DFT results

## Ge5C3 [Pm]
GFN1-xTB (tight binding) results
mean atomic volume: 15 Å³/atom

## Ga3AlAs4 [P-4m2], +2% biaxial strain in the (001) plane
r²SCAN+D3(BJ) results
mean atomic volume: 23 Å³/atom

## Co6 Fe6 Ni1 Pt1 [P4mm, no. 99], +3% [100] uniaxial strain
EAM (force field) results
mean atomic volume: 11 Å³/atom

## Pb1 Se2 Ta1 [P-6m2, no. 187]
GGA-PBE results
mean atomic volume: 25 Å³/atom
experiment: volume 23.96 Å³/atom (diffraction)

## Nb1 O8 Zr3 [Pmmm, no. 47]
r2SCAN meta-GGA results
mean atomic volume: 11 Å³/atom

## CdHgTe2 [P3m1], at 4 GPa
PW91 results
mean atomic volume: 34 Å³/atom

## CdMg3STe3 [Pmm2]
PET-MAD-S 1.6 (machine-learned potential) results
mean atomic volume: 31 Å³/atom

## La3Tl [Pm-3m]
SevenNet-l3i5 (machine-learned potential) results
mean atomic volume: 33 Å³/atom
experiment: volume 32.39 Å³/atom (diffraction)

## ordered Sc0.75Al0.25N [P4/mmm, no. 123]
PBE+D3(BJ)-ATM results
mean atomic volume: 11 Å³/atom

## Pb2SO5 [C2/m]
r2SCAN meta-GGA results
mean atomic volume: 16 Å³/atom
experiment: volume 15.61 Å³/atom (diffraction)

## BiSb3Se4Te2 [Pm], +1.5% biaxial strain in the (001) plane
PBE+D3 results
mean atomic volume: 30 Å³/atom

## N8 Si5 Ti1 [I-4, no. 82], P = 9 GPa
PET-MAD-S 1.6+D3(BJ) (machine-learned potential) results
mean atomic volume: 10 Å³/atom

## polar orthorhombic hafnium(IV) oxide [Pca21, no. 29]
PET-OMat-S+D3(BJ) (machine-learned potential) results
mean atomic volume: 11 Å³/atom
experiment: HfO2 (P21/c): volume 11.53 Å³/atom (diffraction)

## ordered Sc0.75In0.25N [C2/m, no. 12], P = 6 GPa
GGA-PBEsol results
mean atomic volume: 11 Å³/atom

## AlBP2 [P-3m1]
rVV10 results
mean atomic volume: 14 Å³/atom

## 2H-SiC [P63mc], -2.25% uniaxial strain along [11-20]
GGA-PBEsol results
mean atomic volume: 10 Å³/atom
experiment: unstrained SiC (P63mc): volume 10.34 Å³/atom (diffraction)

## C1 N1 Nb1 Ta1 [Pm, no. 6], -3% [100] uniaxial strain
r2SCAN meta-GGA results
mean atomic volume: 13 Å³/atom

## bcc platinum
GFN1-xTB (tight binding) results
mean atomic volume: 17 Å³/atom
experiment: Pt (Fm-3m): volume 15.09 Å³/atom (diffraction)

## Ba2 O5 Te1 [C2/c, no. 15]
SevenNet-0 (machine-learned potential) results
mean atomic volume: 17 Å³/atom

## O6 Sr2 Ti1 Zr1 [P4/mmm, no. 123]
SevenNet-0 (machine-learned potential) results
mean atomic volume: 14 Å³/atom

## Al1 As4 B3 [P-43m, no. 215], under biaxial strain of -1.5% in the (001) plane
GFN1-xTB (tight binding) results
mean atomic volume: 15 Å³/atom

## ordered PbSe0.5Te0.5 [P4/mmm, no. 123], P = 1.5 GPa
SevenNet-l3i5 (machine-learned potential) results
mean atomic volume: 32 Å³/atom

## Al5 Ti1 [C2/m, no. 12]
MACE-MPA-0 (machine-learned potential) results
mean atomic volume: 16 Å³/atom

## ordered Zr0.5Hf0.5N [Pmmn, no. 59], -0.75% [010] uniaxial strain
PET-OMat-S (machine-learned potential) results
mean atomic volume: 12 Å³/atom

## GaSb (gallium(III) antimonide) [I4mm, no. 107], P = 1.5 GPa
optB88-vdW results
mean atomic volume: 26 Å³/atom

## ordered Si0.5Ge0.5 [Imm2, no. 44]
r2SCAN meta-GGA results
mean atomic volume: 23 Å³/atom

## LiCuFBr [R3m]
PET-MAD-S 1.6 (machine-learned potential) results
mean atomic volume: 18 Å³/atom

## TiN (titanium(III) nitride), under biaxial strain of +0.8% in the (111) plane
MEAM (force field) results
mean atomic volume: 10 Å³/atom
experiment: unstrained TiN (Fm-3m): volume 9.49 Å³/atom (diffraction)

## Ca2 Fe1 Ni1 O6 [P4/mmm, no. 123]
PET-OMat-S (machine-learned potential) results
mean atomic volume: 11 Å³/atom

## Mn (elemental manganese) [Im-3m, no. 229]
GGA-PBE results
remark: not the ground state
mean atomic volume: 11 Å³/atom
experiment: Mn (I-43m): volume 12.21 Å³/atom (298 K, diffraction)

## cubic perovskite TlNiF3 [Pm-3m, no. 221]
r2SCAN meta-GGA results
mean atomic volume: 14 Å³/atom

## clausthalite (lead monoselenide)
r2SCAN meta-GGA results
mean atomic volume: 29 Å³/atom
experiment: volume 28.67 Å³/atom (298 K, diffraction)